First-principles data

According to WC, Al2Mn (space group Fm-3m) has a net magnetic moment μ of 0.88 μ_B/atom. At the DFT (PBE) level, a freestanding sheet of InAuSe2 shows a softest optical mode frequency at q = 0 (negative if unstable) of 25.13 cm^-1. According to DFT (PBEsol), In2EuAs2 (space group P63/mmc) (+1% uniaxial strain along [1-100]) has a largest on-site spin moment of 6.766 μ_B, a strain energy Es of 0.559 meV/atom and a σ_uniaxial (tensile > 0) of 0.678 GPa. According to DFT (PBE), InAgNi (space group P63/mmc) has a density of 9.190 g/cm^3, a mean NN distance of 2.696 Å, a unit-cell edge length a of 4.581 Å, a lattice constant c of 5.595 Å and a mean Ag-site bond distance (CN = 11) of 2.862 Å. According to hybrid DFT (HSE06), TiHfS4 (space group P-3m1) (+2% biaxial strain in the (0001) plane) has a theoretical minimum vertical band gap of 0.965 eV. At the MACE-MPA-0 (machine-learned potential) level, SnCd5O6 (space group P31m) shows a bulk modulus B of 83 GPa. At the DFT (PBE) level, GdCo5 (space group P6/mmm) (-1.5% uniaxial strain along [0001]) shows a cell volume per atom of 13.8 Å^3/atom. When unstrained GdCo5 (P6/mmm) is measured, the volume is 14.12 Å³/atom (diffraction). According to DFT (PBEsol), rock-salt scandium mononitride (on the lattice of HfN) has a bulk modulus B of 204 GPa. As measured, ScN (Fm-3m) has a bulk modulus of 221 GPa (powder, synchrotron XRD in a diamond anvil cell to 53.9 GPa). At the PET-OMat-S (machine-learned potential) level, NiCo8Fe (space group P3m1) shows a softest optical mode frequency at q = 0 (negative if unstable) of 45.52 cm^-1. At the HSE06@PBE level, Ge3Si3N8 (space group P-6) (+3% biaxial strain in the (0001) plane, other dimensions held) shows a theoretical VBM–CBM gap of 3.92 eV. According to DFT (PBEsol), AsGaSb2N4 (space group Pm) (on the lattice of AsGaAl2N4) has a near-Fermi-level density of states (DOS, window half-width ≈ 0.2 eV) of 0.288 states/eV per atom. At the DFT (PBE) level, CoIrRu2 (space group P3m1) (+2% biaxial strain in the (0001) plane) shows a cell volume per atom of 13.8 Å^3/atom. According to PET-MAD-S 1.6 (machine-learned potential), ZnSn2Te3 (space group P-3m1) has a cell volume per atom of 29.1 Å^3/atom. According to DFT (PBEsol), zirconium(IV) sulfide (ZrS2) (space group P21/c) has a Debye characteristic temperature from elastic data of 365.2 K. At the DFT (LDA) level, copper cobaltite spinel (+1.6% biaxial strain in the (001) plane) shows a largest on-site spin moment of 0.238 μ_B. According to DFT (PBE), ζ-dimanganese nitride (space group Pbcn) (+1.2% uniaxial strain along [001]) has a cell volume per atom of 9.8 Å^3/atom.